Computed values

Crystal & Symmetry & System & lab value & Theory & Remark & Result \\
\hline
NbMoS3Se & P3m1 & -1.5% uniaxial strain along [11-20] & - & GFN1-xTB (tight binding) & doubtful: it relaxed to a cell whose proportions differ from the given one's by over 8% & volume 17 Å³ per atom \\
SrO$_{2}$ (strontium peroxide) & Pna2$_{1}$, No. 33 & on the lattice of CaO2 & - & HSE06 & - & computed band gap 5.7 eV \\
Ti3Pd & Cmcm & - & - & HSE06 & - & volume 16 Å³ per atom \\
MgMn$_{3}$Se$_{3}$Te & P3m1, No. 156 & - & - & MACE-MPA-0 (machine-learned potential) & not the ground state; without LO-TO splitting & top optical phonon 264 cm⁻¹ \\
NbMo2Se2Te4 & P3m1 & at 1.5 GPa & - & OFR2 & - & density of states within about 0.2 eV of the Fermi level 0.489 states/eV per atom \\
ordered Sn$_{0.625}$Si$_{0.375}$ & P$\bar{4}$3m, No. 215 & - & - & PET-OMat-S (machine-learned potential) & - & shear modulus (Hill average) 30.51 GPa; Young's modulus (Hill average) 74.99 GPa; elastic constant C11 75.50 GPa; elastic constant C12 31.41 GPa; elastic constant C44 37.94 GPa; Poisson's ratio (Hill average) 0.229 \\
LiZrRuAs & F-43m & - & - & LDA & - & computed smallest direct gap 1.551 eV \\
CdHg2ZnS4 & Cm & -1.5% uniaxial strain along [100] & - & GW (G0W0 from HSE06) & - & computed band gap 1.5 eV \\
ScIrRh$_{6}$ & Fm$\bar{3}$m, No. 225 & - & - & PBEsol & - & volume 14 Å³ per atom \\
ZnTe (zinc telluride) & P6$_{4}$22, No. 181 & +2.25% uniaxial strain along [0001] & unstrained ZnTe (zinc blende, F-43m): highest zone-centre phonon 177 cm⁻¹ (single crystal, 300 K, off-resonance Raman) & LDA & without LO-TO splitting & top optical phonon 200 cm⁻¹ \\
InSnSb & P3m1, No. 156 & - & - & PBEsol & - & density of states within about 0.2 eV of the Fermi level 0.402 states/eV per atom; mean Fermi velocity 8.736 10⁵ m/s \\
Ta2W2Ti & I4mm & - & - & HSE06 & - & volume 17 Å³ per atom \\
AlN (aluminum nitride) & R3m, No. 160 & - & AlN (P63mc): shear modulus 130 GPa (polycrystal, ultrasonic), Young's modulus 300 GPa (technical ceramic, density 3.0 g/cm3), Poisson's ratio 0.237 (isotropic average of measured elastic constants); AlN (hexagonal, P63mc): Vickers hardness 1200 kgf/mm² & PBEsol & - & shear modulus (Hill average) 119.6 GPa; Young's modulus (Hill average) 299.5 GPa; energy relative to the wurtzite structure 13.52 meV/atom; Poisson's ratio (Hill average) 0.253; Vickers hardness (empirical estimate) 18.05 GPa \\
Cs3RbTe2 & P-4m2 & -1.5% biaxial strain in the (001) plane & - & DD-RSH-CAM+SOC & - & computed smallest direct gap 3.490 eV \\
RhCuAl$_{3}$ & I4mm, No. 107 & - & - & rev-vdW-DF2 & - & computed band gap 0.0 eV \\
Ti4ZnCoN2 & Amm2 & +2.4% biaxial strain in the (010) plane, other dimensions held & - & r2SCAN & without LO-TO splitting & top optical phonon 596 cm⁻¹ \\
MgLaAg$_{2}$Ga$_{2}$ & P$\bar{3}$m1, No. 164 & - & - & r2SCAN & - & density of states within about 0.2 eV of the Fermi level 0.541 states/eV per atom \\
Hg6S5Se & C2/m & - & - & SevenNet-l3i5 (machine-learned potential) & without LO-TO splitting & top optical phonon 230 cm⁻¹ \\
NbAu$_{4}$ & I4/m, No. 87 & -1.6% uniaxial strain along [001] & - & PBEsol+DMFT & - & computed band gap 0.0 eV \\
A15 Nb$_{3}$Pt & - & - & - & LDA & - & density of states within about 0.4 eV of the Fermi level 1.073 states/eV per atom \\
TiPd$_{7}$ & I4/mmm, No. 139 & - & - & PBEsol & - & energy of formation -0.4 eV per atom \\
AlAs (aluminum arsenide) & - & +0.75% biaxial strain in the (110) plane & unstrained AlAs (zinc blende, F-43m): highest zone-centre phonon 363 cm⁻¹ (Raman) & PBEsol & without LO-TO splitting & top optical phonon 351 cm⁻¹ \\
Sr$_{2}$PdAgP$_{2}$ & P$\bar{6}$m2, No. 187 & - & - & LDA & doubtful: it includes the strain energy of another functional's geometry & energy of formation -0.9 eV per atom \\
CdHg$_{3}$TeSe$_{3}$ & Cm, No. 8 & - & - & LDA & - & energy of formation -0.3 eV per atom \\